Computed values

compound; symmetry; case; experimental value; method; remark; result
Tb₃Ni₂SnGe₂; Cmcm, #63; -; -; DFT-PBE; -; "lattice constant a 4.299 Å; lattice constant b 10.57 Å; lattice constant c 14.44 Å"
Gd₄PtGa₁₂; Im3̄m, #229; -; -; PBE+U; -; formation energy -0.61 eV per atom
BP; -; freestanding sheet; -; DFT (LDA); -; electron affinity 4.58 eV
Ca₂ZnN₂; I4/mmm, #139; -; smallest direct gap = 1.9 eV (crystalline Ca2ZnN2, powder); DFT-PBEsol; -; theoretical smallest direct gap 0.967 eV
SnC₂Si₉; P3, #143; biaxial ε∥ = +2%, (0001) plane; -; DFT-PBE; -; theoretical band gap 0.55 eV
HgSbSeS2; -; sheet, +3.2% biaxial strain in its plane; -; DFT-PBEsol; -; theoretical band gap 1.20 eV
In2GaAlS6; R3; -; -; PBE0@PBE; -; theoretical band gap 2.24 eV
NaTiO₂; R3m, #160; -; -; DFT (LDA); doubtful: it includes the strain energy of another functional's geometry; formation energy -2.80 eV per atom
P₄NI; P3m1, #156; -; -; DFT (LDA); -; formation energy 0.20 eV per atom
Nb8AsP7; C2; -; -; DFT-PBE; -; volume 16.2 Å³ per atom
Co₂AgCu₂; R3̄m, #166; -; -; EAM (force field); -; volume 12.9 Å³ per atom
Ge₂SbGaTe₅; P3m1, #156; -1.2% [0001] uniaxial strain; -; DFT-r2SCAN; -; density of states within about 0.2 eV of the Fermi level 0.222 states/eV per atom